Simulation summary

Formula; Space group; Case; measured; Theory; Remark; Result
Ga3In2P2As3; Imm2, No. 44; -; -; DFT (LDA); -; volume 23.2 Å3/atom
VNb3C2; P3m1, No. 156; sheared by +3.6% between the [0001] and [11-20] axes; -; PET-OMat-S (machine-learned potential); -; minimum optical phonon frequency ω_min at the Γ point (imaginary modes negative) 48.57 cm^-1
MoWS2Se2; P-6m2, No. 187; (0001) plane strained biaxially by -3%; -; GFN1-xTB (tight binding); doubtful: it relaxed to a cell whose proportions differ from the given one's by over 8%; volume 17.2 Å3/atom
hcp calcium metal; -; initial space group Cmcm; Ca (Fm-3m): volume 43.63 Å³/atom (299 K, diffraction); DFT-PBEsol; -; volume 40.8 Å3/atom
AlYBN3; P3m1, No. 156; -; -; vdW-DF-C09; -; theoretical lowest direct bandgap 2.093 eV
MnAl (manganese aluminum); Pm-3m, No. 221; -; -; DFT-PBE; not the ground state; volume 13.1 Å3/atom
NbCo3Li2O8; P63mc, No. 186; +2.4% [11-20] uniaxial strain; -; DFT-PBE; -; "lattice parameter a 5.764 angstrom; lattice constant c 9.282 angstrom; density 5.039 g/cm3; nearest-neighbor distance averaged over all atoms 1.893 angstrom; shortest Li nearest-neighbour distance 1.770 angstrom; longest Li–neighbour distance in the first coordination sphere 2.027 angstrom"
delta-WN; P-6m2; +3.6% uniaxial strain along [1-100], other dimensions held; -; DFT (LDA); -; "density of states N(E) averaged over approximately EF ± 0.2 eV 0.512 states/eV per atom; mean Fermi speed 6.989 10⁵ m/s; uniaxial normal stress (compression negative) 22.67 GPa"
LaNaPI; P4/mmm, No. 123; using the NaLaAsI cell parameters; -; GW (G0W0 from PBE); -; theoretical lowest direct bandgap 0.569 eV
TaAs; I41md; -; -; DFT-PBE; -; volume 17.6 Å3/atom
Cu2GaScO4; P-3m1; on the lattice of Cu2GaAlO4; -; PBE+U; -; theoretical band gap 1.84 eV
ferberite (ferrous tungstate); P2/c, No. 13; -2% [001] uniaxial strain; unstrained FeWO4 (P2/c): volume 11.25 Å³/atom (diffraction); DFT-PBEsol; -; volume 10.7 Å3/atom
InGaCu2Se4; I-4, No. 82; (001) plane strained biaxially by +2.4%; -; PET-OMat-S (machine-learned potential); -; volume 24.4 Å3/atom
bcc metallic silver; -; -; -; PBE+rVV10L; doubtful; density of states N(E) averaged over approximately EF ± 0.2 eV 0.287 states/eV per atom
NbW3GeSi7; Imm2, No. 44; -; -; SevenNet-0 (machine-learned potential); -; E_f -0.38 eV/atom
Ge3Si3N8; R-3m, No. 166; +2.4% [1-100] uniaxial strain; -; DFT-PBEsol; -; "lattice parameter a 5.748 angstrom; lattice constant c 13.80 angstrom; density 5.304 g/cm3; nearest-neighbor distance averaged over all atoms 1.845 angstrom; shortest N nearest-neighbour distance 1.777 angstrom; longest N–neighbour distance in the first coordination sphere 2.014 angstrom"
beta-trimagnesium diarsenide; P-3m1, No. 164; -; Mg3As2 (cubic, Ia-3): band gap 2.6 eV; HSEsol; -; theoretical lowest direct bandgap 1.643 eV
α-trisilicon tetranitride; P31c, No. 159; (0001) plane strained biaxially by +0.8%; Si3N4 (amorphous): electron mass 0.5 m_e (film, approximate value); vdW-DF-cx; -; electron effective mass m* 0.68 m0
rock-salt molybdenum mononitride; -; using the TiN cell parameters; -; DFT (r2SCAN); -; "electronic density of states at the Fermi level N(EF) 0.778 states/eV per atom; mean Fermi speed 6.506 10⁵ m/s"
Cr4AlCuS8; F-43m, No. 216; at p = 12 GPa; Cr4AlCuS8 (cubic breathing pyrochlore (A-site ordered spinel), F-43m) at ambient pressure: a = 9.903 Å (25 K, powder XRD); DFT-PBE; -; "lattice parameter a 9.625 angstrom; density 4.134 g/cm3; nearest-neighbor distance averaged over all atoms 2.236 angstrom; shortest S nearest-neighbour distance 2.202 angstrom; longest S–neighbour distance in the first coordination sphere 2.367 angstrom; relative change in volume ΔV/V0 -9.803 %"
Al3In2P5; Imm2, No. 44; (100) plane strained biaxially by +2%; -; HSE06@PBE; -; theoretical lowest direct bandgap 1.828 eV
TiSi2; Fm-3m; -; TiSi2 (Fddd): volume 14.14 Å³/atom (diffraction); DFT-PBE; -; volume 17.6 Å3/atom
Mo2Co; Fm-3m; at 1.5 GPa; -; DFT (LDA); -; "density of states N(E) averaged over approximately EF ± 0.2 eV 1.242 states/eV per atom; mean Fermi speed 3.472 10⁵ m/s"
AlGaInP3; Imm2, No. 44; under biaxial strain of +3% in the (001) plane, other dimensions fixed; -; DFT-PBE; -; theoretical lowest direct bandgap 1.041 eV